First-principles data

FeCoPdNi [Pmmm], -3% uniaxial strain along [100]; EAM (force field); atomic volume 12.3 Å^3/atom
tetragonal MnFeAs [No. 129], uniaxially strained by -1.5% along [110]; PET-OMat-S (machine-learned potential); atomic volume 13.5 Å^3/atom [expt.: unstrained MnFeAs (P4/nmm): volume 14.00 Å³/atom (diffraction)]